First-principles data

Hg3Zn3S2Se4 [P3m1, #156]
functional: DFT-LDA
V/N: 24 Å3/atom

Ca2GeS4 [P21/m, #11], +1.2% axial strain in the [001] direction
functional: PET-MAD-S 1.6 (machine-learned potential)
V/N: 23 Å3/atom

BeZnPb2As4 [C2, #5]
functional: DFT (PBEsol)
V/N: 25 Å3/atom

NbSn2Se2S4 [C2/m, #12], (001) biaxial strain, ε = -1.5%
functional: r²SCAN+D3(BJ)-ATM
V/N: 23 Å3/atom

RaSiCl6 [R-3, #148]
functional: r2SCAN meta-GGA
V/N: 25 Å3/atom

α-trizinc diphosphide, (001) biaxial strain, ε = -3%
functional: PET-OMAD-S+D3(BJ) (machine-learned potential)
V/N: 17 Å3/atom
lab value: unstrained Zn3P2 (P42/nmc): volume 18.59 Å³/atom (diffraction)

Y2Cu2S5 [P42/m]
functional: DFT (PBEsol)
V/N: 19 Å3/atom

Al3BP4 [R3m]
functional: HSE06 hybrid DFT
V/N: 18 Å3/atom

LaMg5 [F-43m, #216]
functional: PET-OMAD-S (machine-learned potential)
V/N: 26 Å3/atom

La2Si2O7 [C2/m]
functional: MACE-MPA-0 (machine-learned potential)
V/N: 15 Å3/atom
lab value: La2Si2O7 (P-1): volume 13.17 Å³/atom (diffraction)

SrPdIn3Ga [Cm, #8], -1% axial strain in the [010] direction
functional: DFT (PBEsol)
V/N: 23 Å3/atom

MgS (magnesium monosulfide) [P3m1, #156]
functional: PET-OMat-S+D3(BJ) (machine-learned potential)
V/N: 22 Å3/atom
lab value: MgS (Fm-3m): volume 17.61 Å³/atom (diffraction)

LaIr2Zn2 [I4/mmm, #139]
functional: SevenNet-l3i5 (machine-learned potential)
V/N: 19 Å3/atom

Li2SrNb2O7 [I4/mmm]
functional: SevenNet-0 (machine-learned potential)
V/N: 12 Å3/atom
lab value: volume 11.76 Å³/atom (diffraction)

Si2CGe [C2/m]
functional: GFN1-xTB (tight binding)
remark: doubtful: a label or description may not fit the structure that was computed
V/N: 18 Å3/atom

Sr2PtAl [R3m, #160], (0001) biaxial strain, ε = -1.2%
functional: r2SCAN meta-GGA
V/N: 34 Å3/atom

SnBr2 [Pnma], +1.5% uniaxial strain along [001]
functional: rev-vdW-DF2
V/N: 31 Å3/atom

LiZnCdGaSe4 [I-4], +2.25% biaxial strain in the (110) plane
functional: PET-OMat-S (machine-learned potential)
V/N: 26 Å3/atom

Pt2Si [I4/mmm], +3.6% biaxial strain in the (100) plane
functional: r2SCAN meta-GGA
V/N: 16 Å3/atom
lab value: unstrained Pt2Si (I4/mmm): volume 15.49 Å³/atom (diffraction)

La2O3 (lanthanum(III) oxide) [Pnma, #62]
functional: r2SCAN meta-GGA
V/N: 16 Å3/atom
lab value: La2O3 (Ia-3): volume 18.62 Å³/atom (diffraction)

CrCo2CuN [P4/mmm, #123]
functional: BEEF-vdW
V/N: 11 Å3/atom

TaPtSe4 [P2/m, #10], P = 1 GPa
functional: rev-vdW-DF2
V/N: 22 Å3/atom

Ca2MgAg4Ga3 [P-4m2, #115]
functional: HSE06 hybrid DFT
V/N: 22 Å3/atom

MgHg4S4Se [Imm2, #44]
functional: AM05
V/N: 26 Å3/atom

Y2PdZnO6 [R-3]
functional: DFT (PBEsol)
V/N: 12 Å3/atom

In3Al2As2Sb3 [R3m, #160], (0001) biaxial strain, ε = -2%
functional: PET-OMAD-S (machine-learned potential)
V/N: 29 Å3/atom

Mg2MnIBr5 [Cm, #8], opposite spins on successive (010) layers
functional: r²SCAN+rVV10
V/N: 28 Å3/atom

Ti2CN [C2/m, #12], -3% axial strain in the [100] direction
functional: r2SCAN meta-GGA
V/N: 10 Å3/atom

ZnPdAg3 [Cm, #8]
functional: DFT (PBEsol)
V/N: 16 Å3/atom

Ag3PO4 [P-43n], -0.8% uniaxial strain along [001]
functional: HSE06 hybrid DFT
V/N: 14 Å3/atom
lab value: unstrained Ag3PO4 (P-43n): volume 13.68 Å³/atom (diffraction)

Cs2USe4 [I4/mmm]
functional: r²SCANh
V/N: 38 Å3/atom

Ge2H6O2S [Cmcm], -0.75% uniaxial strain along [010]
functional: HSE06+D3
V/N: 14 Å3/atom